## Mo₆WNb in #123, neutral vacant molybdenum site (Va_Mo) (site 3 of 3), 32-atom cell, from the pure elements
GGA-PBEsol results
E_f: 3.43 eV

## ZnCa₅O₆ in #12
HSE results
theoretical widest gap in the density of states around EF: 5.147 eV
theoretical E_gap (HOMO-LUMO): 5.147 eV

## La8P8Se7S in Pm
r²SCAN results
mean bond length at the S site for 5-fold coordination: 3.045 Å
mean bond length at the Se site for 5-fold coordination: 3.039 Å

## BaCuSeF in P4/nmm, Cl substituting for F, 1 in 8
SevenNet-l3i5+D3(BJ) (machine-learned potential) results
substitutional energy: 2.82 eV

## YKO₂(112̄0) surface in #194, 5.1 Å film
DFT-LDA results
E_vac − E_CBM: 1.62 eV

## Ga5AlN4As2 in Cm, neutral Ga vacancy (site 5 of 5), 36-atom cell
optB88-vdW results
theoretical E_gap (HOMO-LUMO): 0.000 eV

## HfTi2VO8, (001) film, about 10 Å thick (on the ordered crystal's own axes)
GGA-PBEsol results
theoretical Eg: 0.00 eV

## TiS₃ in #11, nickel substitutional on sulfur (Ni_S) (site 2 of 3), 4.17% Ni
HISS results
theoretical widest gap in the density of states around EF: 1.179 eV
theoretical E_gap (HOMO-LUMO): 1.179 eV
experiment: TiS3 (P21/m): optical gap = 1.07 eV (at an unstated temperature, from the photocurrent's spectrum, on interconnected ribbons)

## SnZnCu₂Se₂Te₂ in #42
r²SCAN results
remark: doubtful: the average over energy may be far from the value at the Fermi level itself, and can even change the other way
electronic density of states near the Fermi level (within about 0.4 eV): 0.144 states/eV per atom

## MgNaRbO₂, (001) film, about 9 Å thick (on the ordered crystal's own axes), with K for the outermost Rb
HSEsol+SOC results
valence band maximum below the vacuum level: 4.49 eV

## La₃B₂N₄ in #71
r²SCAN results
electronic density of states near the Fermi level (within about 0.2 eV): 0.116 states/eV per atom

## Sc2HfB6 in P6/mmm, neutral C interstitial, 27-atom cell, from the pure elements
r²SCAN results
E_f: 3.44 eV

## Pb₂CaO₂Cl₂, neutral vacant chlorine site (Va_Cl) in a sheet, 35-atom cell
DFT-LDA results
theoretical widest gap in the density of states around EF: 2.267 eV
theoretical E_gap (HOMO-LUMO): 0.196 eV

## AlAgS₂(010) surface in #33, 15.7 Å film
HSE results
E_vac − E_CBM: 3.59 eV

## I in #13, neutral xenon interstitial defect (Xeᵢ), 32-atom cell
rVV10 results
largest atomic shift in the host crystal: 3.032 Å

## Ga₂Mn₂Si, (0001) film, about 10 Å thick (on the ordered crystal's own axes), with Al for the outermost Ga
GGA-PBEsol results
work function Φ: 4.07 eV

## triclinic NbS₃, sheet, 1 layer
HSE06+D3 results
cleavage energy Ecl: 0.29 J/m^2

## Al₅Ni₂Pt₂Rh in #123
PET-OMat-S (machine-learned potential) results
formation energy per atom: -0.84 eV per atom

## Nb₂FeBa₃O₉ in #164
GGA-PBEsol results
electronic density of states near the Fermi level (within about 0.4 eV): 0.182 states/eV per atom
spin polarisation of the electronic states near the Fermi level: -98.76 %
maximum local spin moment: 3.587 μ_B

## Sn₄TiS₈Se₂ in #12, sheet, 1 layer
TM results
theoretical minimum direct energy gap: 0.835 eV

## Al₄ZnNi(110) surface in #141, 10.2 Å film
DFT-LDA results
electronic density of states near the Fermi level (within about 0.2 eV): 0.413 states/eV per atom

## L12-ordered Pt₃Co
HSE results
net magnetization: 0.82 μB/atom
experiment: saturation moment per atom = 0.7 μB

## BiNa₂Rb in #225
HISS results
theoretical Eg: 0.70 eV

## TiTaNbRh in P4mm, (110) surface, 9.0 Å film
GGA-PBEsol results
electronic density of states near the Fermi level (within about 0.2 eV): 1.122 states/eV per atom